DFT (LDA) predicts that SnGe₆Si (No. 156) has a mean atomic volume of 23.2 Å³ per atom. DFT-PBEsol gives Zn₂Sn₂P₃As (No. 5) an average electron effective mass of 0.05 m₀. PET-OMat-S+D3(BJ) (machine-learned potential) predicts that pyrite-type MgTe₂ (No. 205) ((111) biaxial strain, ε = -1.5%) (remark: without LO-TO splitting) has a highest-frequency Γ mode without LO–TO splitting of 246 1/cm. DFT-PBEsol predicts that CsKBr₂ (No. 164) ((0001) biaxial strain, ε = +1.5%) has a strain energy per atom of 1.125 meV per atom and an avg. in-plane stress (+ = tension) of 0.321 GPa. DFT (LDA) gives MnFeCo₆ (No. 123) a mean atomic volume of 9.8 Å³ per atom. PET-OMat-S (machine-learned potential) predicts that Sr₄SiIBr₃ (No. 215) has an enthalpy of formation of -1.35 eV per atom. DFT-HSE06 gives ScGe₂SbTe₅ (No. 156) ((0001) biaxial strain, ε = +2.4%) a computed minimum direct band gap of 0.625 eV. PET-OMat-S (machine-learned potential) predicts that LaYH₆O₆ (No. 174) ((0001) biaxial strain, ε = +1.2%) has a strain energy per atom of 0.766 meV per atom and an avg. in-plane stress (+ = tension) of 1.016 GPa. vdW-DF-cx predicts that FeNiBr4 (C2/m) has a magnetization M of 1.00 Bohr magnetons per atom. DFT-PBE gives Pd₂B (No. 140) a calculated density of 10.34 g/cc, a mean distance to the closest neighbouring atom of 2.341 angstrom, a unit cell dimension a of 5.416 angstrom, a lattice parameter c of 4.895 angstrom and an avg. NN distance at the Pd site (15 neighbors) of 2.745 angstrom. In experiments on Pd2B (orthorhombic, Pnnm), the density is 9.93 g/cm³ (theoretical density from lattice). DFT-PBEsol predicts that ZrTiO4 (I-4m2) (+2% biaxial strain in the (001) plane) (remark: without LO-TO splitting) has a highest-frequency Γ mode without LO–TO splitting of 616 1/cm. When unstrained ZrTiO4 (alloy, Pbcn) is measured, the highest zone-centre phonon is 799 cm⁻¹ (Raman spectroscopy). optB88-vdW predicts that ZrHfO4 (P-4m2) (remark: doubtful: it includes the strain energy of another functional's geometry) has an enthalpy of formation of -3.90 eV per atom. DFT-PBEsol predicts that BiFeO₃ (No. 161) ((0001) biaxial strain, ε = -0.5%) (remark: not the ground state) has a mean atomic volume of 11.4 Å³ per atom. Experimentally, unstrained BiFeO3 (R3c) has a volume of 12.46 Å³/atom (298 K, diffraction). PET-MAD-S 1.6 (machine-learned potential) gives Ga4PAs2Sb (Pm) a bulk elastic modulus of 62 GPa. optB88-vdW predicts that Sr₃Fe₂O₅Br₂ (No. 139) ((001) biaxial strain, ε = +1%) (remark: not the ground state) has a magnetization M of 0.65 Bohr magnetons per atom. DFT-PBE predicts that CsAgO (I4/mmm) (+2% biaxial strain in the (001) plane) has a mean atomic volume of 29.2 Å³ per atom. Measurements on unstrained CsAgO (I4/mmm) find a volume of 26.96 Å³/atom (diffraction).